Calculated properties

Ta2FeCo5B2 (P4/mbm); r2SCAN; shear modulus 149 GPa; Young's modulus of elasticity 373 GPa
SrCu2O3 (Cmmm); r²SCAN+U; shear modulus 52 GPa; Young's modulus of elasticity 134 GPa
CsNbWN4 (R-3m); r²SCAN+rVV10; shear modulus 23 GPa; Young's modulus of elasticity 59 GPa
Bi20 Se3 (P3̄m1, #164); r²SCAN+D4; shear modulus 13 GPa; Young's modulus of elasticity 34 GPa
Nb3 Ru8 Sn5 Sr2 (I4/mmm, #139); r²SCAN+rVV10; shear modulus 55 GPa; Young's modulus of elasticity 140 GPa
Nb1 Pd1 Te4 (P4/mcc, #124); r²SCAN+rVV10; shear modulus 19 GPa; Young's modulus of elasticity 53 GPa
Cu3Au-type PtCu₃; r2SCAN; shear modulus 61 GPa; Young's modulus of elasticity 166 GPa
Ti5S6 (P-3m1); r²SCAN+rVV10; shear modulus 44 GPa; Young's modulus of elasticity 111 GPa
I7 Nb3 (Cmce, #64); r²SCAN+rVV10; shear modulus 12 GPa; Young's modulus of elasticity 29 GPa
Ga2 Mg1 N2 (P6₃/mmc, #194); r2SCAN; shear modulus 110 GPa; Young's modulus of elasticity 265 GPa
Nb2 O10 Rb2 Sr2 Ti1 (Ccc2, #37); r2SCAN; shear modulus 43 GPa; Young's modulus of elasticity 109 GPa
Rb4CaY2HfO8 (Cmce); r²SCAN+rVV10; shear modulus 53 GPa; Young's modulus of elasticity 133 GPa
hexagonal Mg₂Ni (P6₂22, #180); r2SCAN; shear modulus 31 GPa; Young's modulus of elasticity 81 GPa
C1 I1 Sc2 (P6₃/mmc, #194); r²SCAN+rVV10; shear modulus 64 GPa; Young's modulus of elasticity 154 GPa
distrontium ruthenate (Pbam, #55); r2SCAN; shear modulus 57 GPa; Young's modulus of elasticity 148 GPa; vs experiment: Sr2RuO4 (I4/mmm): shear modulus = 66.8 GPa (a Voigt average, at room temperature, from the elastic constants, on a single crystal)
B4 C17 Ti14 W4 (R3̄m, #166); r2SCAN; shear modulus 203 GPa; Young's modulus of elasticity 493 GPa